NbRuSi [F-43m] was studied in LDA, where its density of states N(E) averaged over approximately EF ± 0.2 eV equals 1.181 states/eV per atom, its mean Fermi velocity ⟨vF⟩ equals 3.298 10⁵ m/s, its Voigt–Reuss–Hill shear modulus equals 57.33 GPa, its E_VRH equals 157.4 GPa, its elastic stiffness coefficient c11 equals 264.2 GPa and its elastic stiffness coefficient c12 equals 177.9 GPa.
hexagonal WC was studied in PBEsol (remark: without LO-TO splitting), where its maximum zone-center phonon frequency (no LO-TO splitting) equals 622 cm^-1.
cubic Ru₃OsAl₄ [Im3̄m] was studied in PBEsol, where its aggregate compressional wave velocity VP equals 6.411 km s⁻¹, its shear sound speed (polycrystalline) equals 3.547 km s⁻¹ and its Debye temperature from elastic wave velocities equals 497.2 K.
D022 HfAl₃ was studied in PET-OMAD-S (machine-learned potential), where its V/N equals 16.9 Å³ per atom.
KF [Fm-3m] was studied in PBEsol (remark: without LO-TO splitting), where its maximum zone-center phonon frequency (no LO-TO splitting) equals 184 cm^-1. When it is measured, the highest zone-centre phonon is 185.8 cm⁻¹.
periclase (MgO) (under biaxial strain of +1.2% in the (001) plane) was studied in GW (G0W0 from PBE), where its calculated electronic band gap equals 6.94 eV. Experimentally, unstrained MgO (rock-salt, Fm-3m) has a band gap of 7.8 eV (approximate).
Within PBE, orthorhombic HfTaSi [Ima2] is found to have a V/N of 17.4 Å³ per atom.
cubic LuH₂ was studied in r2SCAN, where its B0 equals 97 GPa.
Within rSCAN, CuAu-ordered InGaP2 [P-4m2] (+1% biaxial strain in the (001) plane) is found to have a V/N of 23.1 Å³ per atom.
tetragonal Hf₂Ni₂SnGe [P4̄m2] was studied in LDA, where its V/N equals 16.8 Å³ per atom.
trigonal GaBP₂ [P3m1] was studied in SCAN, where its heat of formation equals -0.17 eV per atom.
rock-salt NaBr [Fm-3m] (at 6 GPa) was studied in PBEsol, where its CBM effective mass equals 0.29 m_0.
Within LDA, cubic Na₂S (under biaxial strain of -1% in the (001) plane) is found to have a strain energy Es of 0.965 meV atom⁻¹ and an average of the two in-plane principal stresses (tension taken as positive) of -0.719 GPa.
Within HSE06@PBE, trigonal GaAlN₂ [P3m1] is found to have a calculated Eg (direct) of 4.213 eV.
kotulskite (PdTe) was studied in WC, where its density of states N(E) averaged over approximately EF ± 0.2 eV equals 0.500 states/eV per atom and its mean Fermi velocity ⟨vF⟩ equals 5.888 10⁵ m/s.
Within PBEsol, orthorhombic TiMoN₂ [Imm2] ((001) biaxial strain, ε∥ = -2.4%, ε⊥ = 0) is found to have a strain energy Es of 34.05 meV atom⁻¹ and an average of the two in-plane principal stresses (tension taken as positive) of -24.50 GPa.
Within CHGNet 0.3.0 (machine-learned potential), ZB InP (uniaxial strain ∥ [001]: +1.5%) is found to have a V/N of 26.5 Å³ per atom. Measurements on unstrained InP (F-43m) find a volume of 25.41 Å³/atom (diffraction).
Within PBEsol, halite (NaCl) is found to have a calculated Eg (direct) of 5.004 eV. In experiments on it, the band gap is 8.6 eV (NaCl structure).
tetragonal Mg₃S₂Se [I4̄m2] was studied in PBEsol (remark: doubtful), where its directionally averaged hole effective mass (harmonic mean) equals 1.010 m_0.
Within PBEsol, rhombohedral MgZnSe₂ [R3̄m] is found to have a lowest zone-centre optic mode frequency (negative when imaginary) of 56.10 cm^-1.
Within LDA, Nb2VB6 [R-3m] is found to have a heat of formation of -0.76 eV per atom.
CsCl-type RhY was studied in PBEsol, where its Voigt–Reuss–Hill shear modulus equals 37.77 GPa, its E_VRH equals 102.7 GPa, its elastic stiffness coefficient c11 equals 167.1 GPa, its elastic stiffness coefficient c12 equals 98.95 GPa, its elastic stiffness coefficient c44 equals 40.43 GPa and its Poisson's ratio (Voigt–Reuss–Hill average) equals 0.359.
Within LDA (VWN), wurtzite AlN [P6₃mc] (under biaxial strain of +4.5% in the (0001) plane) is found to have a directionally averaged hole effective mass (harmonic mean) of 0.616 m_0.
Within revTPSS, monoclinic SiO₂ [Cc] (remark: doubtful: it includes the strain energy of another functional's geometry) is found to have a heat of formation of -2.82 eV per atom. In experiments on it, the formation enthalpy is -907.4 kJ/mol (298.15 K, assessed thermochemical data).
Within PBE, AlB2-type ScB₂ (3 GPa) is found to have a V/N of 9.9 Å³ per atom. In the lab, ScB2 (P6/mmm) at ambient pressure shows a volume of 10.08 Å³/atom (diffraction).
Within B3LYP, β-Mg₂Si (uniaxial strain ∥ [111]: +1.6%) is found to have a calculated Eg (direct) of 2.937 eV. In the lab, unstrained Mg2Si (Fm-3m) shows a smallest direct gap of 2.17 eV (roughly, at 77 K, by reflectivity).
Within PBEsol, trigonal PbNb₂O₆ [P3̄1m] is found to have a V/N of 14.3 Å³ per atom. As measured, PbNb2O6 (R3m) has a volume of 13.62 Å³/atom (diffraction).
wurtzite GaN ((0001) biaxial strain, ε∥ = +1.5%, ε⊥ = 0) was studied in HSE06@PBE, where its calculated Eg (direct) equals 2.953 eV. Experiment gives unstrained GaN (wurtzite, P63mc) a band gap of 3.51 eV (2 K).
Within MACE-MPA-0 (machine-learned potential), tetragonal TiAlCu₂ [P4mm] is found to have a lowest zone-centre optic mode frequency (negative when imaginary) of 153.6 cm^-1.
hexagonal Li3P [P63/mmc] (+1% biaxial strain in the (0001) plane) was studied in PET-OMat-S (machine-learned potential), where its lowest zone-centre optic mode frequency (negative when imaginary) equals 120.6 cm^-1.
rhombohedral RbO₃Br [R3m] was studied in HSE06@PBE, where its calculated electronic band gap equals 5.24 eV.
Within LDA, cubic GeO₂ [Fm3̄m] (remark: doubtful) is found to have a density of states N(E) averaged over approximately EF ± 0.2 eV of 0.028 states/eV per atom.